PET-OMat-S (machine-learned potential) run on In4GaAsSb4 (R3m), under 1.5 GPa finished: volume per atom = 32.7 A^3/atom
rVV10 run on Sc2InSbTe6 (Cm) finished: volume per atom = 32.3 A^3/atom
r²SCAN+rVV10 run on Ge4SSeTe2 (Pm) finished: me* = 0.22 mₑ
HSE06 run on V3Mo2Rh (P4/mmm) finished: electronic DOS in a window of about ±0.2 eV centered on the Fermi energy = 0.448 states/eV per atom
r2SCAN run on Sr2CN2BrI (Cm) finished: static relative permittivity = 7.2
SevenNet-0+D3(BJ) (machine-learned potential) run on ScCuS2 (P3m1) finished: volume per atom = 17.6 A^3/atom; vs measured: volume 18.40 Å³/atom (diffraction)
r2SCAN run on AgSO3 (P2_1/m) finished: volume per atom = 12.5 A^3/atom
AFQMC run on Ca2SeTe (R-3m) finished: atomization energy per atom = 4.224 eV per atom
LDA run on TiCu (P21/m), on the lattice of TiPt finished: net magnetic moment μ = 0.06 μ_B/atom
PBEsol run on WCr2 (Fd-3m) finished: volume per atom = 12.7 A^3/atom
PET-MAD-S 1.6 (machine-learned potential) run on FrRbAg2Te2 (P-3m1), sheared by +1.12% between the [11-20] and [1-100] axes (remark: without LO-TO splitting) finished: highest phonon wavenumber at q = 0 (without LO–TO splitting) = 126 cm^-1
PET-MAD-S 1.6 (machine-learned potential) run on Ag2InF5 (Immm) (remark: doubtful: the cell is unstable against strain in DFT) finished: compression modulus = 60 GPa
SCAN+rVV10 run on Sr6Ir3Zn2Cd (Cm) finished: electronic DOS in a window of about ±0.4 eV centered on the Fermi energy = 0.564 states/eV per atom
PET-OMAD-S (machine-learned potential) run on TlNaCdSnS4 (I-4) finished: lowest Γ-point phonon frequency excluding acoustic modes (imaginary reported as negative) = 35.44 cm^-1
HSE06 run on stannite-type Cu2CdSnS4, under 3 GPa (remark: without LO-TO splitting) finished: highest phonon wavenumber at q = 0 (without LO–TO splitting) = 374 cm^-1
PBEsol run on Au3Zn (P4/mmm) finished: compression modulus = 162 GPa